Computed values

According to rev-vdW-DF2, VSSe (space group P-6m2) has a net moment of 0.24 μB per atom.
According to DFT-PBEsol, RbSnF3 (space group Pm-3m) has a bulk modulus of 45 GPa.
According to DFT-PBE, rhombohedral lanthanum aluminum oxide (space group R-3c) has a mean electron mass of 0.91 electron masses.
At the DFT-PBE level, HfGe3O8 (space group C2/m) (remark: doubtful: it includes the strain energy of another functional's geometry) shows an energy of formation of -2.04 eV per atom.
According to PBE+U, BeGdZn12 (space group Fm-3c) has a net moment of 0.51 μB per atom.
At the DFT-r2SCAN level, ordered CdAl1.5Ga0.5S4 (space group C2) (ε_biax = +1.5% in the (010) plane) shows a volume of 22.9 Å³ per atom.
According to MACE-MPA-0 (machine-learned potential), Li2Ti3NbO8 (space group R-3m) has a volume of 11.1 Å³ per atom.
At the vdW-DF-cx level, BaS (space group P63/mmc) (started as wurtzite) shows a calculated band gap of 2.87 eV. Experimentally, BaS (Fm-3m) has a band gap of 4.0 eV.
At the DFT-PBE level, Mn2Ir4HgGe (space group R-3m) (ε_biax = -3% in the (0001) plane) shows a calculated band gap of 0.00 eV.
At the DFT-r2SCAN level, La3Ru4Fe4B6 (space group Fmm2) (remark: doubtful: it includes the strain energy of another functional's geometry) shows an energy of formation of -0.30 eV per atom.
At the DFT-PBE level, SrAgAs (space group P63/mmc) shows a lattice constant a of 4.569 Å, a lattice constant c of 8.474 Å, a density of 5.862 g/cm³ and a mean distance to the nearest neighbour of 2.886 Å. As measured, SrAgAs (P63/mmc) has a = 4.528, c = 8.294 Å (powder XRD).
According to PET-MAD-S 1.6 (machine-learned potential), In2GaTe2Se (space group Immm) (remark: without LO-TO splitting) has a top optical phonon of 134 cm⁻¹.
At the DFT-PBEsol level, Cs4Ti2S5 (space group Cm) (remark: doubtful) shows a hole mass (harmonic mean over directions) of 9.140 m_e and a largest spin moment on one atom of 0.090 μB.
At the DFT-PBEsol level, ordered Ga0.75Al0.25Sb (space group Pm) shows a lattice constant a of 7.112 Å, a lattice constant b of 4.314 Å, a lattice constant c of 7.474 Å, a density of 5.237 g/cm³ and a mean distance to the nearest neighbour of 2.645 Å.
At the PBE+D3 level, cubic K2SiF6 (space group Fm-3m) (+0.8% uniaxial strain along [001]) (remark: doubtful) shows a hole mass (harmonic mean over directions) of 5.365 m_e.
At the DFT-PBE level, NbWCN (space group P3m1) shows a volume of 10.7 Å³ per atom.
At the LAK level, chromium(III) nitride (CrN) (space group P-6m2) shows a volume of 8.2 Å³ per atom. Measurements on CrN (Fm-3m) find a volume of 8.92 Å³/atom (diffraction).
At the DFT-PBEsol level, ordered Al0.6In0.4P0.6Sb0.4 (space group Cm) (constrained to the Al3In2As3Sb2 lattice) shows a mean distance to the nearest neighbour of 2.522 Å and a mean distance from the P site to its 4 nearest neighbours of 2.548 Å.
According to PET-MAD-S 1.6 (machine-learned potential), ordered In0.5Al0.5As (space group P3m1) has a bulk modulus of 62 GPa.
At the DFT-r2SCAN level, Li3Cr2SbO6 (space group C2/m) shows a largest spin moment on one atom of 3.660 μB.
At the DFT (LDA) level, ZrTi5N6 (space group C2/m) (+1.5% uniaxial strain parallel to [100]) shows a density of states within about 0.4 eV of the Fermi level of 0.413 states/eV per atom.
At the DFT-PBE level, BaTiO2S (space group Pm) (-2.4% uniaxial strain parallel to [010]) shows a longest distance from O to its first shell of neighbours of 1.936 Å and a mean transverse strain of 1.122 %.
At the PET-OMat-S (machine-learned potential) level, Mn2SiO4 (space group Fd-3m) (remark: not the ground state) shows a longitudinal speed of sound in a polycrystal of 7.707 km/s, a transverse speed of sound in a polycrystal of 4.147 km/s and an elastic Debye temperature of 622.4 K. Measurements on Mn2SiO4 (Pnma) find a longitudinal speed of sound of 6.99 km/s (300 K, isotropic average, from elastic constants), a transverse speed of sound of 3.634 km/s (300 K, isotropic average, from elastic constants) and a Debye temperature of 533 K (single crystal, from elastic constants, mean sound speed from measured single-crystal elastic constants).
At the DFT-PBEsol level, In2GaP3 (space group I-4m2) (-3% biaxial strain in (001), no Poisson relaxation) shows an energy relative to the unstrained cell of 22.92 meV/atom and a mean in-plane stress, positive in tension of -5.465 GPa.
At the DFT-PBE level, zinc tin trioxide (ZnSnO3) (space group P2/c) (ε_biax = -2% in the (001) plane) shows a lowest optical phonon at the zone centre (negative if imaginary) of 52.06 cm⁻¹.
At the DFT-PBEsol level, HfZr2TiSe8 (space group I-42m) shows a calculated band gap of 0.21 eV.
At the DFT-r2SCAN level, Pb4Zr2Sb2O13 (space group Imm2) (-2.4% uniaxial strain parallel to [100]) shows a longest distance from O to its first shell of neighbours of 2.319 Å and a mean transverse strain of 0.692 %.
According to DFT-PBE, TaSbO5 (space group Cmmm) (at 20 GPa) has a lattice constant a of 7.488 Å, a lattice constant b of 8.054 Å, a lattice constant c of 7.433 Å, a density of 5.670 g/cm³, a mean distance to the nearest neighbour of 1.848 Å and a shortest distance from Ta to its first shell of neighbours of 1.788 Å.
According to PET-OMat-S (machine-learned potential), PtNi3Cu2Al4 (space group P3m1) (ε_biax = -0.5% in the (10-10) plane) has a volume of 13.9 Å³ per atom.
At the DFT-r2SCAN level, LaFeAl2O6 (space group P4/mmm) (remark: not the ground state) shows a net moment of 0.50 μB per atom.
According to PET-OMat-S (machine-learned potential), InAgBr2 (space group R3m) (under 2 GPa) (remark: doubtful: it relaxed to a cell whose proportions differ from the given one's by over 8%) has a volume of 34.2 Å³ per atom.
According to PBE+D3(BJ), ordered MoS0.5Se1.5 (space group P3m1) (+1.2% uniaxial strain parallel to [0001]) has a volume of 19.2 Å³ per atom.